DFT results

When LiSr2Mg2GaN4 (space group C2/m) is calculated with DD-RSH-CAM with spin-orbit coupling, the calculated band-gap energy is 2.83 eV.
When Y8(CN2)3N6 (space group P-31m) is calculated with HSEsol, the calculated band-gap energy is 3.24 eV.
We ran r²SCAN on the Ti4AlC3(10-12) surface (space group P6_3/mmc) and found that its specific surface energy is 2.35 J/m².
We ran HSE on NaLi3CaGd4Mg3Si4O16F8 (space group C2) and found that its volume per atom is 11.4 Å³/atom.
We ran r2SCAN+rVV10 on Li2ZnGaAlS5 (space group P2_1) and found that its net magnetic moment μ is 0.00 μ_B/atom.
When Sm3Co2Ge3 (space group Cmcm) is calculated with r²SCAN, the shear elastic modulus is 55 GPa and the E is 138 GPa.
We ran an estimate of Ce³⁺'s light (PBEsol ΔSCF and a learned potential's force constants) on Li2SrSiO4 (space group P3121) and found that its estimated Ce³⁺ Stokes shift is 0.24 eV and its predicted full width at half maximum of each of the two Ce³⁺ emission sub-bands at 300 K is 210 meV.
We ran r²SCAN on interstitial H in Mg21Ta10N30 (space group Cm) and found that its binding energy of a single interstitial H atom is -1.38 eV, its excess volume of the cell with one added H atom over the pristine cell is 8.4 Å^3 and its change in total magnetic moment of the cell on adding one H atom is 0.00 Bohr magnetons.
When lutetium tantalate (LuTaO4) (space group P2/c) is calculated with HSE, the volume per atom is 12.4 Å³/atom. When LuTaO4 (P2/c) is measured, the volume is 11.92 Å³/atom (diffraction).
When NiIn3 (space group P4/nmm) is calculated with r²SCAN, the B0 is 72 GPa.
When TbThPd (space group P4_2/mcm) is calculated with r²SCAN (remark: 4f moments left out; the magnetic order is undecided), the net magnetic moment μ is 0.08 μ_B/atom.
We ran GGA-PBEsol on Zr5CSb3 (space group P6_3/mcm) and found that its net magnetic moment μ is 0.00 μ_B/atom.
When LiCuAl (space group P3m1) is calculated with r2SCAN, Reuss's bound at 300 K, the bulk modulus in the Reuss approximation at T = 300 K from the r2SCAN meta-GGA is 74.1 GPa.
When the (001) surface of BaLaZr3Os2SnS (space group P4/nmm) is calculated with r²SCAN, the specific surface energy is 0.37 J/m².
When half-Heusler ScNiSb (space group F-43m) is calculated with r²SCAN, the ρ_calc is 6.67 g/cm3, the energy relative to the most stable decomposition products is -237 meV atom⁻¹ and the crystal binding energy relative to isolated atoms is 4.71 eV/atom.
When Cs10Ag5MnTa4Te20 (space group Fddd) is calculated with HSE, the calculated band-gap energy is 0.71 eV.
When orthorhombic Y2TiO5 (space group Pnma) is calculated with a learned potential, on slabs that it relaxed and DFT didn't, the area-weighted surface energy of the Wulff shape (MLIP-relaxed slabs, no DFT relaxation) is 1.17 J/m², the fractional contribution of the dominant facet family to the Wulff surface area, using MLFF-relaxed rather than DFT-relaxed slabs is 52 %, the Wulff shape flatness (MLIP-relaxed slabs, no DFT relaxation) is 1.23, the equilibrium crystal shape (ECS) elongation from MLFF-relaxed slabs without DFT relaxation is 1.07 and the sphericity of the equilibrium crystal shape from slabs relaxed with a machine-learning potential rather than DFT is 0.87.
When the (10-14) surface of KGd2H2S2 (space group R-3m) is calculated with r²SCAN, the specific surface energy is 0.67 J/m².
We ran r²SCAN on the (10-2) surface of Mg13Cd7Zn14SnSe35 (space group P1) and found that its specific surface energy is 0.54 J/m².
When Cs3Ta2As4O12Cl (space group P2_1/c) is calculated with r²SCAN, the volume per atom is 20.3 Å³/atom.
We ran r2SCAN+rVV10 on an Ag interstitial in Mg29Ga2Te32 (space group P-42m) and found that its excess volume of the cell with one added Ag atom over the pristine cell is 19.1 Å^3 and its change in total magnetic moment of the cell on adding one Ag atom is 0.77 Bohr magnetons.
When Mn2Pt2SbSe (space group P-4m2) is calculated with r²SCAN, the volume per atom is 19.6 Å³/atom.
We ran r2SCAN+rVV10 on the SrCd2As6O18(10-14) surface (space group R-3m) and found that its specific surface energy is 1.09 J/m².
When the Be4TeO7(21-30) surface (space group P6_3mc) is calculated with r²SCAN, the VBM depth below vacuum is 7.24 eV.
We ran DFT-LDA on Sc6Cu16Si7 (space group Fm-3m) and found that its ρ_calc is 6.54 g/cm3, its energy relative to the most stable decomposition products is 5 meV atom⁻¹ and its Fermi-level density of states is 0.36 per eV per atom.
We ran r²SCAN on CaLa3Sb4S12 (space group P1) and found that its ΔEf is -1.28 eV/atom.
When the Na2CaCl4(111) surface (space group Pbam) is calculated with r²SCAN, the specific surface energy is 0.29 J/m².
When Sc7PtSb3Te3 (space group R3) is calculated with r²SCAN, the max. atomic moment is 0.15 Bohr magnetons, the magnetization is 0.06 T and the absolute DOS spin polarization at EF is 76 %.
When PbHf2SnSe2S4 (space group Pmn2_1) is calculated with r2SCAN+rVV10, the ρ_calc is 6.58 g/cm3 and the crystal binding energy relative to isolated atoms is 5.05 eV/atom.
We ran r²SCAN on Pb2YSbO6 (space group C2) and found that its net magnetic moment μ is 0.00 μ_B/atom.
We ran DD-RSH-CAM with spin-orbit coupling on NaBa4Lu3H6O6 (space group R-3) and found that its calculated energy by which the lowest direct gap exceeds the band gap with the DD-RSH-CAM functional is 0.04 eV.
We ran r²SCAN on the (10-2) surface of Zr7N9 (space group C2/m) and found that its specific surface energy is 1.73 J/m².